Calculated properties

Q: What does AM05 give for rutile SnO2 in P42/mnm (+1% uniaxial strain along [001])?
A: The volume is 12.6 Å³ per atom.
In experiments on unstrained SnO2 (P42/mnm), the volume is 11.91 Å³/atom (diffraction).

Q: What does DFT-PBE give for hexagonal LaCu<sub>2</sub> in P6/mmm, No. 191 (+1.6% axial strain in the [0001] direction)?
A: The volume is 20.9 Å³ per atom.
Experimentally, unstrained LaCu2 (P6/mmm) has a volume of 20.76 Å³/atom (diffraction).

Task: estimate the PET-OMAD-S (machine-learned potential) result for tetragonal BeZnSe<sub>2</sub> in P-4m2, No. 115.
Answer: volume 19.5 Å³ per atom

Q: What does MACE-MPA-0 (machine-learned potential) give for beta-PdCu (-1% axial strain in the [110] direction)?
A: The volume is 13.8 Å³ per atom.
When unstrained PdCu (Pm-3m) is measured, the volume is 13.34 Å³/atom (diffraction).

Q: What does DFT-PBEsol give for TiZr2N3 in P-3m1?
A: The volume is 11.0 Å³ per atom.

Q: What does DFT (LDA) give for HfTi3N4 in Cmmm?
A: The volume is 9.6 Å³ per atom.

Task: estimate the DFT-r2SCAN result for tetragonal ordered Mg<sub>0.5</sub>Zn<sub>0.5</sub>O in P-4m2, No. 115 ((100) biaxial strain, ε = +1.6%).
Answer: volume 12.0 Å³ per atom

Q: What does DFT-r2SCAN give for orthorhombic ordered Nb<sub>0.5</sub>Ta<sub>0.5</sub>W in Cmm2, No. 35?
A: The volume is 16.8 Å³ per atom.